Calculated properties

Within r2SCAN meta-GGA, YSb3Si4As16Te12 in P1 is found to have a bulk elastic modulus of 16 GPa. Tc3Mo2WRbCsSb3Se3 in P21/m was studied in r2SCAN+rVV10, where its total magnetic moment per atom equals 0.0 Bohr magnetons per atom. Within r2SCAN+D4, AsSeS in C2 is found to have a formation energy of -0.1 eV atom⁻¹. Within r2SCAN+rVV10, Nd2Te5 in Cmcm is found to have a volume per atom of 31 A^3/atom. Measurements on it find a volume of 30.62 Å³/atom (diffraction). MgRh2In in Fm-3m was studied in r2SCAN meta-GGA, where its calculated density equals 9.20 g/cm³, its cohesive energy Ec equals 4.34 eV atom⁻¹ and its density of states at the Fermi level equals 0.321 per eV per atom. VO2 (vanadium dioxide) in C2/m was studied in r2SCAN meta-GGA, where its formation energy equals -2.6 eV atom⁻¹. As measured, VO2 (II) has a formation enthalpy of -721 kJ/mol, or -2.49 eV/atom (298 K). Si substituting for P in AlGaIn2P4 in P2221 was studied in the study of a defect (r2SCAN+rVV10, along one configuration coordinate), where its defect electron-phonon coupling strength (Huang-Rhys S) equals 3.4 and its acceptor-related photoluminescence bandwidth (room temperature) equals 0.20 eV. Within r2SCAN+rVV10, TcHg10PbTe4S8 in P1 is found to have a bulk elastic modulus of 30 GPa. MnCoSr2Si2O10 in P-1 was studied in r2SCAN meta-GGA, where its formation energy equals -2.6 eV atom⁻¹. A neutral vacant Cu site in VCuNa2Se4 in C2 (Cu-rich limit) was studied in r2SCAN+rVV10, where its E_form equals 1.4 eV. BiCs3O4 in Pnma was studied in r2SCAN+rVV10, where its calculated density equals 5.39 g/cm³, its formation energy with respect to competing phases equals 19 meV/atom and its cohesive energy Ec equals 3.46 eV atom⁻¹. Within r2SCAN meta-GGA, the (130) surface of ThHfZrN4 in Cmc21 is found to have a surface energy σ of 1.3 J m⁻². Within r2SCAN+rVV10, SnTi3KSb2 in P-3m1 is found to have a calculated density of 5.15 g/cm³, a formation energy with respect to competing phases of 94 meV/atom, a cohesive energy Ec of 3.99 eV atom⁻¹ and a density of states at the Fermi level of 0.48 per eV per atom. Co2GaGe in Fm-3m was studied in r2SCAN meta-GGA, where its formation energy equals -0.1 eV atom⁻¹. SnAlTaTi5O in Pmn21 was studied in r2SCAN meta-GGA, where its bulk elastic modulus equals 148 GPa. Within r2SCAN meta-GGA, Ti10O19 in C2/m (remark: the magnetic order is undecided) is found to have a total magnetic moment per atom of 0.0 Bohr magnetons per atom.